Se2Ti (R-3m)
functional: optB88-vdW
volume: 23 Å³ per atom
measured: Se2Ti (P-3m1): volume 21.80 Å³/atom (diffraction)

Cd2MnICl5 (Cm)
functional: r2SCAN+rVV10
highest zone-centre vibration of the computed cell: 226.7 cm⁻¹
largest spin moment on one atom: 4.556 μB
energy of mixing from Cd2MnI6 and Cd2MnCl6 in the P-31m structure: 11.14 meV/atom